Computed values

With r2SCAN, we obtain for AlHfPtPd (No. 216) a calculated band gap of 0.00 eV. With HSE06, we obtain for Cs2Pd2PtSe4 (Fmmm) a calculated band gap of 1.85 eV. Calculations on AgAlS2 (No. 156) with SCAN yield a calculated band gap of 2.26 eV. Experimentally, AgAlS2 (I-42d) has a band gap of 3.13 eV (single crystal, room-temperature gap). Calculations on Ca5Bi2O2 (No. 123) with WC yield a calculated band gap of 0.62 eV. With HSE12s, we obtain for VCrB2 (Amm2) (at 2.5 GPa) a calculated band gap of 0.00 eV. With evGW0@r2SCAN, we obtain for KFeF6 (R-3m) a calculated band gap of 6.80 eV. With HSE06, we obtain for Nb4ZnSiC2 (No. 187) (lattice fixed to that of Nb4ZnAlC2) a calculated band gap of 0.00 eV. With B1WC, we obtain for MgCO3 (No. 150) (-1% uniaxial strain parallel to [0001]) a calculated band gap of 6.64 eV. Calculations on Sr2Au (No. 139) with PBEsol yield a calculated band gap of 0.00 eV. With TPSSh, we obtain for MgTiRhAl (F-43m) (on the lattice of MgTiRhGa) a calculated band gap of 1.17 eV. With LAK, we obtain for PtTe2 (No. 58) a calculated band gap of 0.00 eV. Measurements on PtTe2 (layered 1T, P-3m1) find a band gap of 0.5 eV (monolayer, scanning tunneling spectroscopy). Calculations on CaInAl (No. 189) with HSEsol yield a calculated band gap of 0.00 eV. With HSE06, we obtain for Zn2SbBr (No. 122) a calculated band gap of 1.80 eV. With OFR2, we obtain for AlB2-type MnB2 a calculated band gap of 0.00 eV. As measured, it has a band gap of 0 eV (a metal, no gap). Calculations on ZrPt2SSe5 (No. 156) (+1.5% uniaxial strain parallel to [0001]) with HSE06+D3(BJ) yield a calculated band gap of 0.00 eV. Calculations on In4GaAs4Sb (No. 119) with HSE06 yield a calculated band gap of 0.22 eV. Calculations on BaMnGe (No. 129) (biaxial ε_∥ = -3%, (100) plane) with PBEsol+DMFT yield a calculated band gap of 0.00 eV. Calculations on MgCu2GeTe3Se (Cm) (on the lattice of MgCu2SiTe3Se) with HSE06 yield a calculated band gap of 1.04 eV. Calculations on CaCd5 (No. 191) (lattice fixed to that of CaAu5) with HSE06 yield a calculated band gap of 0.00 eV. With WC, we obtain for ZrMoC (P31m) a calculated band gap of 0.00 eV. With HSE06, we obtain for CsCuS (No. 63) a calculated band gap of 2.72 eV. Calculations on CdHgZn2Se4 (No. 111) with PBEsol yield a calculated band gap of 0.29 eV. With WC, we obtain for rhombohedral perovskite LaCuO3 (+1.2% uniaxial strain parallel to [11-20]) a calculated band gap of 0.00 eV. With HSE06, we obtain for ordered In0.8Ga0.2As (No. 82) (lattice fixed to that of In4GaP5) a calculated band gap of 1.21 eV. When In0.8Ga0.2As (alloy, F-43m) is measured, the band gap is 0.51 eV (film, 300 K, direct, epitaxial single crystal on (100) GaAs, n = 1e17 to 1e18 cm-3, electroreflectance).